Computed values

Rb2AgRhCl6 (Fm-3m) by PET-OMat-S (machine-learned potential) -> bulk elastic modulus 31 GPa
Y6Pd4MgGa (I4/mmm, tetragonal) by HISS -> bulk elastic modulus 72 GPa
NaBC (P-6m2, hexagonal) by HSEsol -> bulk elastic modulus 147 GPa
Sc4As3Te (P63/mmc, hexagonal) by PBEsol -> bulk elastic modulus 87 GPa
MoCoNi (P3m1, trigonal) by MACE-MPA-0 (machine-learned potential) -> bulk elastic modulus 201 GPa
Na3WO3F3 (R3, rhombohedral) by PET-MAD-S 1.6 (machine-learned potential) -> bulk elastic modulus 52 GPa
Sc4Cu3AuGa4 (Pm, monoclinic) by PET-MAD-S 1.6 (machine-learned potential) -> bulk elastic modulus 94 GPa
Cd4MgZn3S2Te6 (Cm) by PET-OMat-S (machine-learned potential) -> bulk elastic modulus 40 GPa
Zr5TaRu8Al2 (P2/m, monoclinic) by PET-OMat-S (machine-learned potential) -> bulk elastic modulus 190 GPa
MgZn2HgSeTe3 (Pm, monoclinic) by MACE-MPA-0 (machine-learned potential) -> bulk elastic modulus 41 GPa
Mo5WFe2S8 (P1, triclinic) by MACE-MPA-0 (machine-learned potential) -> bulk elastic modulus 78 GPa
La2SnI2 (P-3m1, trigonal) by rVV10 -> bulk elastic modulus 24 GPa
LaY3Cu4S4Te4 (P1, triclinic) by PBEsol -> bulk elastic modulus 73 GPa
ordered Zr0.75Ti0.25Pd3 (P-3m1, trigonal) by PBEsol -> bulk elastic modulus 199 GPa
Pt4NiAl2Co3 (Amm2, orthorhombic) by EAM (force field) -> bulk elastic modulus 193 GPa
MgTi2Sn (P4/mmm, tetragonal) by PBEsol -> bulk elastic modulus 98 GPa
V3BC (Cmcm, orthorhombic) by PBEsol -> bulk elastic modulus 273 GPa
Mg3Au2InGe3 (Cm, monoclinic) by MACE-MPA-0 (machine-learned potential) -> bulk elastic modulus 57 GPa
BaSrSbCl (R3m, rhombohedral) by r2SCAN -> bulk elastic modulus 23 GPa
Zr3Rh2AuAl3 (P-62m, hexagonal) by PET-MAD-S 1.6 (machine-learned potential) -> bulk elastic modulus 144 GPa
SrSm2Al2O7 (I4/mmm, tetragonal) by PBEsol -> bulk elastic modulus 176 GPa; vs experimental value: bulk modulus 159.8 GPa (polycrystal, sound velocity)
Cd3Zn2S2Te3 (R3m, rhombohedral) by PBEsol -> bulk elastic modulus 49 GPa
Zr5Ge3N (P63/mcm) by HISS -> bulk elastic modulus 164 GPa
Y5ScCu4 (P4/mmm, tetragonal) by PBEsol -> bulk elastic modulus 67 GPa
LaFeIrSi2 (I-4m2) by PBEsol -> bulk elastic modulus 146 GPa
CsRbLi2Cd2Te4 (C222, orthorhombic) by HSE06 -> bulk elastic modulus 18 GPa
Cu2In2TeSeS2 (P1, triclinic) by PET-OMat-S+D3(BJ) (machine-learned potential) -> bulk elastic modulus 60 GPa
Cr4ZnC2P (P-6m2, hexagonal) by PBEsol -> bulk elastic modulus 212 GPa
MgBe3Po4 (P-43m, cubic) by PET-MAD-S 1.6 (machine-learned potential) -> bulk elastic modulus 42 GPa
ZrRuIn (Cmcm) by PET-OMat-S (machine-learned potential) -> bulk elastic modulus 104 GPa
ordered Pd4Se0.5S0.5 (P-4, tetragonal) by PET-MAD-S 1.6 (machine-learned potential) -> bulk elastic modulus 141 GPa
BaSrTiRuO6 (F-43m, cubic) by PBEsol -> bulk elastic modulus 188 GPa